{"compound": "tetragonal Ba4BiP", "space_group": "P4/mmm", "system": "neutral Bi antisite on the Ba site (BiBa), pure-element reservoirs, 24-atom supercell", "method": "SevenNet-0 (machine-learned potential)", "E_form [eV]": 0.31}
{"compound": "(110) orthorhombic Cu2HgS4Sn surface", "space_group": "Pmn21", "system": "10.1-Å-thick slab", "method": "r²SCAN+SOC", "remark": "doubtful: it includes the strain energy of another functional's geometry", "surface formation energy [J m⁻²]": 0.25}
{"compound": "Pb3CdSnTe5", "space_group": "Cm", "system": "(010) surface, 6.7 Å film", "method": "HSE", "electron affinity (EA) [eV]": 4.10}
{"compound": "trigonal ReSiTa", "space_group": "P31m", "system": "neutral Si vacancy defect (VSi) (9-fold site), pure-element reservoirs, 27-atom supercell", "method": "PET-OMat-S (machine-learned potential)", "E_form [eV]": 2.17}
{"compound": "Na2CdBr4", "space_group": "Cmmm", "system": "neutral Na-on-Cd antisite, 28-atom cell", "method": "HSE", "remark": "doubtful: the run may have ended in a false, metastable or unconverged electronic or spin state", "computed maximum gap around the Fermi energy [eV]": 4.330}
{"compound": "Li2MgGeTe4", "space_group": "I-4", "system": "I substituting for Te, 1 in 16", "method": "HSE12s", "computed maximum gap around the Fermi energy [eV]": 0.690, "computed occupied-unoccupied gap [eV]": 0.599, "M_tot per cell [μB]": 1, "maximum atom-resolved spin moment [μB]": 0.240}
{"compound": "(11-20) trigonal BaMnO6W surface", "space_group": "P312", "system": "10.2-Å-thick slab", "method": "LDA+U", "maximum atom-resolved spin moment [μB]": 2.830}
{"compound": "trigonal BLaPt2", "space_group": "P3212", "system": "Sr replacing La (SrLa), 1 in every 9 substituted", "method": "TM", "remark": "doubtful: it includes the strain energy of another functional's geometry", "substitution energy E_sub [eV]": 0.77}
{"compound": "L12 Fe3Pt", "space_group": "Pm-3m", "system": "Sn substituting for Pt, 1 in 8", "method": "BEEF-vdW", "remark": "doubtful: it includes the strain energy of another functional's geometry", "substitution energy E_sub [eV]": 0.77}
{"compound": "(110) tetragonal AlCo3Pt2 surface", "space_group": "P4/mmm", "system": "7.6-Å-thick slab", "method": "r²SCAN", "surface formation energy [J m⁻²]": 1.98}
{"compound": "tetragonal Bi3Pd4", "space_group": "I4/mmm", "system": "neutral Pd vacancy defect (VPd) (14-fold site), 35-atom cell, Pd-rich growth conditions", "method": "HSE", "remark": "doubtful: it includes the strain energy of another functional's geometry", "E_form [eV]": 0.77}
{"compound": "LiO6Si2Ti clinopyroxene", "space_group": "C2/c", "method": "HSE12", "maximum atom-resolved spin moment [μB]": 0.759}
{"compound": "(101) tetragonal silver tantalate surface", "space_group": "P4/mbm", "system": "6.4-Å-thick slab", "method": "HSE", "ionization energy [eV]": 7.00}
{"compound": "tetragonal neodymium chromate(V)", "space_group": "I41/amd", "method": "PBEsol+SOC", "near-Fermi-level density of states (DOS, window half-width ≈ 0.4 eV) [states/eV per atom]": 1.188, "maximum atom-resolved spin moment [μB]": 2.830, "magnitude of the largest atomic orbital magnetic moment [μB]": 2.640, "experimental value": "ordered moment 0.66 μB (for Cr, 2 K, powder neutron diffraction)"}
{"compound": "tetragonal CsMg4P4Rb3", "space_group": "I4mm", "method": "TPSS", "remark": "doubtful: it includes the strain energy of another functional's geometry", "ΔH_f [eV atom⁻¹]": -0.69}
{"compound": "Cd3Zn2Te5", "space_group": "Cm", "system": "(010) surface, 4.5 Å film", "method": "HSE", "electron affinity (EA) [eV]": 3.00}
{"compound": "rhombohedral Al6Ge5", "space_group": "R-3c", "system": "Ag replacing Al (AgAl), 1 in every 24 substituted", "method": "GGA-PBEsol", "computed maximum gap around the Fermi energy [eV]": 0.239, "computed occupied-unoccupied gap [eV]": 0.000}
{"compound": "trigonal LiNaS4Ta2", "space_group": "P-3m1", "method": "GGA-PBEsol", "lowest ω_opt(Γ) (< 0 if imaginary) [cm⁻¹]": 45.03}
{"compound": "orthorhombic ordered Ga0.25Al0.75P", "space_group": "Pmm2", "system": "neutral Al antisite on the Ga site (AlGa), -0.75% biaxial strain in the (100) plane (cubic {110}), 32-atom supercell", "method": "GGA-PBEsol", "threshold energy for strong absorption (10 per micrometer) [eV]": 3.143, "reflectivity at 589 nm [%]": 30.09, "refractive index at 589 nm": 3.430, "k at 589 nm": 0.007, "refractive index at 193 nm": 1.003, "k at 193 nm": 2.618}
{"compound": "orthorhombic C5Y4", "space_group": "Pbam", "method": "SOGGA", "near-Fermi-level density of states (DOS, window half-width ≈ 0.4 eV) [states/eV per atom]": 0.363}
{"compound": "(010) monoclinic FeGaPt3 surface", "space_group": "C2/c", "system": "14.5-Å-thick slab", "method": "PBEsol+DMFT", "max. long-lived d moment (PM state) [μB]": 2.887, "largest instantaneous d-shell moment m_inst [μB]": 3.021}
{"compound": "monoclinic Mo3Se7TeW", "space_group": "Pm", "system": "neutral Mo vacancy defect (VMo) (next to 4 Se and 2 Te), cell size N_atoms = 24", "method": "r²SCAN+D3(BJ)", "mean radial displacement of the defect's first coordination shell (positive outward) [Å]": -0.059, "displacement d_max of the most displaced host atom [Å]": 0.269}
{"compound": "(100) tetragonal AlLaPtSi2 surface", "space_group": "I4mm", "system": "10.9-Å-thick slab", "method": "GGA-PBEsol", "near-Fermi-level density of states (DOS, window half-width ≈ 0.2 eV) [states/eV per atom]": 0.394}
{"compound": "orthorhombic Ga3Y4Zn", "space_group": "Imm2", "method": "HISS", "near-Fermi-level density of states (DOS, window half-width ≈ 0.2 eV) [states/eV per atom]": 0.532}
{"compound": "CdAt3", "space_group": "C2", "system": "Te substituting for At (site 1 of 4), 1 in 24", "method": "r²SCAN+rVV10", "M_tot per cell [μB]": 1, "maximum atom-resolved spin moment [μB]": 0.493}
{"compound": "rhombohedral LaSSeY", "space_group": "R3m", "method": "PET-OMat-S (machine-learned potential)", "ΔH_f [eV atom⁻¹]": -2.00}
{"compound": "rhombohedral lanthanum aluminium oxide", "space_group": "R-3c", "system": "K replacing La (KLa), 1 in every 8 substituted", "method": "HSE", "remark": "doubtful: it includes the strain energy of another functional's geometry", "substitution energy E_sub [eV]": 10.34}
{"compound": "HfSeTe", "system": "nanosheet", "method": "TASK", "ionization energy [eV]": 5.03}
{"compound": "WMo3Ru12", "space_group": "P-6m2", "system": "neutral W-on-Ru antisite (next to 2 Mo, 8 Ru and 2 W), 48-atom cell, from the pure elements", "method": "HSE", "remark": "doubtful: it includes the strain energy of another functional's geometry", "E_form [eV]": 0.37}
{"compound": "1T-platinum(IV) selenide", "system": "nanosheet, 4L", "method": "r²SCAN", "computed E_gap [eV]": 0.00, "experimental value": "PtSe2 (1T monolayer, P-3m1): band gap 1.79 eV (monolayer, film, scanning tunneling spectroscopy)"}
{"compound": "full-Heusler HfPd2Sn", "method": "BEEF-vdW", "average volume per atom [Å³/atom]": 18.2}
{"compound": "hexagonal Bi2CaIn2", "space_group": "P63/mmc", "method": "r²SCAN", "computed occupied-unoccupied gap [eV]": 0.000}